- ordered Cd$_{0.5}$Zn$_{0.5}$S$_{0.375}$Se$_{0.625}$ (P3m1, #156), Ag replacing Cd (site 2 of 4), with 8.33% silver: DFT-HSE06 (remark: doubtful: the k-mesh, or the interpolation on it, may be too coarse) theoretical largest energy gap near the Fermi level 1.504 eV
- PbO (P4/nmm, #129), Ta replacing Pb, with 5% tantalum: r2SCAN+rVV10 theoretical largest energy gap near the Fermi level 1.132 eV, theoretical energy separation between the highest filled and lowest empty states 0.000 eV [experiment: undoped PbO (tetragonal alpha-PbO, P4/nmm): band gap = 1.9 eV (optical measurement)]
- Rb$_3$AuI$_2$ (I4/mmm, #139), neutral vacant Rb site (next to 4 Au and 2 I), 30-atom host supercell: DFT-r2SCAN theoretical largest energy gap near the Fermi level 1.994 eV, theoretical energy separation between the highest filled and lowest empty states 0.000 eV
- SbAsTe$_3$ (Pnma, #62), Bi replacing Te (next to 1 As and 2 Sb), 1/24 substitution: HSE06+D3(BJ) theoretical largest energy gap near the Fermi level 0.386 eV, theoretical energy separation between the highest filled and lowest empty states 0.000 eV